Simulation summary

SevenNet-0 (machine-learned potential) gives NiPtCo6 intermetallic (space group P4/nmm, No. 129) (remark: without LO-TO splitting) a highest phonon wavenumber at q = 0 (without LO–TO splitting) of 251 cm⁻¹.
SCAN predicts that the potassium tin arsenide KSnAs (space group P6_3mc, No. 186) has a calculated band gap Eg of 0.56 eV. As measured, KSnAs (P63mc) has a band gap of 0.65 eV (powder, diffuse reflectance).
HSE06+BSE gives C10H16O5 (space group P1, No. 1) a binding energy of the lowest zero-momentum exciton of 1.686 eV, a lowest optically allowed excitonic transition energy of 5.928 eV and a refractive index n at 589 nm with electron-hole interaction of 1.667.
PBEsol+DMFT predicts that LaCo2GeSb (space group P4/nmm, No. 129) (fixed LaAg2GeSb cell) has a largest persistent d-electron local moment in the paramagnet of 1.831 μB and a largest equal-time local magnetic moment of any d shell of 1.949 μB.
DFT (PBEsol) gives the zirconium nickel arsenide ZrNi2As2 (space group I4/mmm, No. 139) (remark: without LO-TO splitting) a highest phonon wavenumber at q = 0 (without LO–TO splitting) of 283 cm⁻¹.
vdW-DF-cx predicts that SbScO3 (space group R3m, No. 160) (remark: doubtful: it includes the strain energy of another functional's geometry) has a heat of formation of -2.56 eV/atom.
PET-MAD-S 1.6 (machine-learned potential) predicts that ilmenite-type zinc metasilicate (biaxially strained by +1% in the (10-10) plane) has a mean atomic volume of 9.1 A^3/atom. As measured, unstrained ZnSiO3 (C2/c) has a volume of 11.05 Å³/atom (diffraction).
MS1 predicts that palmierite-type Ba3Nb2O8 (space group R-3m, No. 166) (at p = 4.5 GPa) has a calculated direct band gap of 5.477 eV.
DFT (PBEsol) gives ZnHgSeTe (space group P3m1) a heat of formation of -0.32 eV/atom.
DD-r²SCANH gives SrPbZn2O2S2 (space group P3m1, No. 156) (uniaxial [11-20] strain of +2.4%, laterally clamped) a calculated band gap Eg of 3.70 eV.
r2SCAN meta-GGA gives the platinum nickel arsenide Pt5NiAs (space group P4/mmm, No. 123) a unit-cell edge length a of 3.884 Å, a cell length c of 7.180 Å, a crystallographic density Dx of 17.00 g cm⁻³ and an avg. NN distance rNN of 2.601 Å.
WC predicts that Zr2ScFe2Cu intermetallic (space group I4mm, No. 107) has a N(E) within ~0.4 eV of EF of 0.766 states/eV per atom.
DFT (PBEsol) gives Ga5Al2Sb7 (space group I-4m2) a heat of formation of -0.11 eV/atom.
WC gives AlMoN2 (space group P-3m1) a N(E) within ~0.2 eV of EF of 0.288 states/eV per atom and a mean Fermi speed of 6.166 10⁵ m/s.
DFT (PBEsol) predicts that GdY3Ti4O12 (space group Pm) (remark: not the ground state) has a N(E) within ~0.4 eV of EF of 0.578 states/eV per atom, a spin polarization P close to the Fermi level of 11.26 % and a largest atomic spin magnetic moment of 6.758 μB.
HSE06 hybrid DFT gives the magnesium lead zinc selenide MgPb2ZnSe4 (space group I-4, No. 82) a calculated direct band gap of 2.304 eV and a hole conductivity effective mass (directional harmonic mean) of 0.649 m_0.